We ran PBEsol on HfScP$_2$ (space group C2/m, no. 12) and found that its calculated band gap is 0.00 eV. Experiment gives unstrained RuB2 (orthorhombic layered, puckered boron honeycomb, Pmmn) a band gap of 0 eV (metallic, no gap). When ReB2-type RuB2 (space group P63/mmc) (+1% uniaxial strain along [0001]) is calculated with HSE06, the calculated band gap is 0.00 eV. In the lab, unstrained ZrSSe (alloy, P-3m1) shows a band gap of 1.32 eV (optical absorption). We ran QSGW on ZrSSe (space group P2$_1$/m, no. 11) (+1.5% biaxial strain in the (100) plane) (remark: doubtful: the step to a band edge, which was taken from another method's bands, may not hold here) and found that its calculated band gap is 1.84 eV. When rubidium magnesium chloride (space group Pm$\bar{3}$m, no. 221) (-1% biaxial strain in the (110) plane) is calculated with PBEsol+D3, the calculated band gap is 4.40 eV. We ran LDA on Fe$_2$V (space group Immm, no. 71) (remark: doubtful) and found that its calculated band gap is 0.00 eV. When NiRhAs (space group F$\bar{4}$3m, no. 216) is calculated with r2SCAN, the calculated band gap is 0.00 eV. We ran HSEsol on Y$_2$SiSe (space group P4/mmm, no. 123) and found that its calculated band gap is 0.00 eV. When VLuYAsO$_8$ (space group I$\bar{4}$m2, no. 119) is calculated with r2SCAN, the calculated band gap is 3.82 eV. We ran DD-r2SCANH on AlGa$_5$P$_2$As$_4$ (space group R3, no. 146) (+1.2% uniaxial strain along [1-100]) and found that its calculated band gap is 1.66 eV. We ran r2SCAN on AgNa$_3$F$_3$Br (space group Pm$\bar{3}$m, no. 221) and found that its calculated band gap is 2.24 eV. When AlIn$_3$P$_3$Sb (space group Cm, no. 8) is calculated with HSE06, the calculated band gap is 0.74 eV. We ran DD-r2SCANH on tetragonal potassium azide (space group I4/mcm, no. 140) (-1% uniaxial strain along [100]) and found that its calculated band gap is 7.69 eV. We ran HSE06 on TlCsSe (space group P4/nmm, no. 129) and found that its calculated band gap is 1.59 eV. When KRbTl2O2 (space group Cm) is calculated with r2SCAN, the calculated band gap is 1.55 eV. When CuAgTa$_2$ (space group P4mm, no. 99) is calculated with TM (remark: doubtful: the cell isn't fully relaxed), the calculated band gap is 0.00 eV. In the lab, unstrained OsB2 (Pmmn) shows a band gap of 0 eV (a metal, no gap). We ran HSEsol on orthorhombic osmium diboride (space group Pmmn, no. 59) (-2% biaxial strain in the (001) plane) and found that its calculated band gap is 0.00 eV.